{"compound": "TlNiO3", "space_group": "Pnma", "method": "r2SCAN", "calculated density [g/cm3]": 9.74, "cohesive energy [eV/atom]": 3.95, "electronic density of states at the Fermi level N(E_F) [per eV per atom]": 0.12}
{"compound": "Ba2SrTeO6", "space_group": "Fm-3m", "method": "HSE06", "computed energy gap [eV]": 5.4}
{"compound": "monoclinic KInSn2S6", "space_group": "C2/m, monoclinic", "method": "r2SCAN+rVV10", "E_f [eV/atom]": -0.8}
{"compound": "triclinic Li2Co2(PO4)(P2O7)", "space_group": "P1, triclinic", "system": "element: Li", "method": "r2SCAN", "average binding energy of the Li atoms [eV/atom]": 4.42, "average open-circuit voltage (OCV) for full lithium removal [V]": 4.42, "(V_filled − V_empty)/V_empty for Li insertion [%]": 8.2, "energy above competing phases after complete Li removal [meV atom⁻¹]": 58, "average voltage for complete lithium deintercalation [V]": 4.42}
{"compound": "hexagonal LaHg2", "space_group": "P6/mmm, hexagonal", "method": "r2SCAN", "computed energy gap [eV]": 0.0}
{"compound": "LiCaYF6", "space_group": "P3", "method": "r2SCAN", "calculated density [g/cm3]": 4.05, "energy relative to competing phases [meV atom⁻¹]": 25, "cohesive energy [eV/atom]": 5.55}
{"compound": "monoclinic GdBi2AuO6", "space_group": "P2/m, monoclinic", "method": "r2SCAN", "mean atomic volume [Å^3/atom]": 15}
{"compound": "triclinic LaSiP3", "space_group": "P1, triclinic", "method": "HSE06", "computed energy gap [eV]": 0.0}
{"compound": "tetragonal SrLa3ZnNiO8", "space_group": "P4mm, tetragonal", "method": "r2SCAN+U", "E_f [eV/atom]": -2.9}
{"compound": "SiO2", "space_group": "Immm", "method": "r2SCAN", "E_f [eV/atom]": -2.9, "observed": "SiO2 (P3121): formation enthalpy = -910.9 kJ/mol (298 K, Kubaschewski thermochemical tables)"}
{"compound": "triclinic NH4HPI3", "space_group": "P-1, triclinic", "method": "r2SCAN+D4", "mean atomic volume [Å^3/atom]": 22}
{"compound": "LaTeBr", "space_group": "P21/c", "method": "PBE", "E_f [eV/atom]": -1.8}
{"compound": "hexagonal Mn3Ag3SbAs2", "space_group": "P-62m, hexagonal", "method": "r2SCAN", "computed energy gap [eV]": 0.0}
{"compound": "tetragonal NiTcF6", "space_group": "P42nm, tetragonal", "method": "r2SCAN", "mean atomic volume [Å^3/atom]": 13}
{"compound": "monoclinic NaZnZr2F11", "space_group": "C2/m, monoclinic", "method": "r2SCAN", "net spin moment [μ_B/atom]": 0.0}
{"compound": "hexagonal Ba3MnS5", "space_group": "P63/m, hexagonal", "method": "HSE06", "electronic band gap at the HSE06 level [eV]": 2.10}
{"compound": "AgGaP2Se6", "space_group": "P-31c", "method": "r2SCAN+rVV10", "computed energy gap [eV]": 0.8, "observed": "AgGaP2Se6 (α, orthorhombic, Pbca): band gap = 2.6 eV"}
{"compound": "monoclinic NaCoZr2F11", "space_group": "C2/m, monoclinic", "method": "r2SCAN+U", "E_f [eV/atom]": -3.6}
{"compound": "monoclinic ScTi3N5", "space_group": "Cm, monoclinic", "method": "evGW0", "computed energy gap [eV]": 2.2}
{"compound": "ThRuP", "space_group": "P63/mmc", "method": "PBEsol", "mean atomic volume [Å^3/atom]": 19}
{"compound": "hexagonal K3Sb7", "space_group": "P63mc, hexagonal", "method": "r2SCAN", "mean atomic volume [Å^3/atom]": 54}
{"compound": "hexagonal KCu3Te2", "space_group": "P63/mmc, hexagonal", "method": "HSE06", "computed minimum direct band gap [eV]": 1.85}
{"compound": "Na3Fe6O10", "space_group": "Cm", "method": "r2SCAN+U", "mean atomic volume [Å^3/atom]": 11}
{"compound": "cubic Mg2NiRu3Sn2", "space_group": "F-43m, cubic", "method": "r2SCAN", "mean atomic volume [Å^3/atom]": 15}